DFT results

Within PBE+D3(BJ), MoSeTe (space group R3m) (+2.4% biaxial strain in the (0001) plane) is found to have a cell volume per atom of 22.3 Å^3/atom.

Ti3GeO8 (space group Cm) (+3% biaxial strain in the (100) plane) was studied in rigid-ion Morse (force field), where its cell volume per atom equals 11.4 Å^3/atom.

Within CHGNet 0.3.0+D3(BJ) (machine-learned potential), ZrTiCl8 (space group P2) (+1.5% biaxial strain in the (001) plane) is found to have a cell volume per atom of 25.4 Å^3/atom.

delafossite PtCoO2 (-0.75% biaxial strain in the (0001) plane) was studied in PET-MAD-S 1.6 (machine-learned potential), where its cell volume per atom equals 10.1 Å^3/atom.

FePd (space group R-3m) (at 1.5 GPa) was studied in CHGNet 0.3.0 (machine-learned potential), where its cell volume per atom equals 13.6 Å^3/atom.

MgZnCl4 (space group P-4m2) was studied in r2SCAN+D3(BJ), where its cell volume per atom equals 24.5 Å^3/atom.

Within PET-OMAD-S (machine-learned potential), B1 LaTe is found to have a cell volume per atom of 32.6 Å^3/atom. Experiment gives it a volume of 33.22 Å³/atom (diffraction).

Within SevenNet-0 (machine-learned potential), Co3Fe (space group C2/m) (+2.4% biaxial strain in the (001) plane) is found to have a cell volume per atom of 11.2 Å^3/atom.

Zr2GeSiO8 (space group R3m) (at 6 GPa) was studied in PET-OMat-S (machine-learned potential), where its cell volume per atom equals 23.5 Å^3/atom.

K2CdHgCl6 (space group P4/mmm) (at 4.5 GPa) was studied in PBEsol, where its cell volume per atom equals 25.4 Å^3/atom.

Within PBE, Co2GaAl (space group P4/mmm) (+1% uniaxial strain along [110]) is found to have a cell volume per atom of 11.9 Å^3/atom.

Pd3Ni3GeSi2 (space group P-6) (+1% biaxial strain in the (0001) plane) was studied in PBE, where its cell volume per atom equals 13.2 Å^3/atom.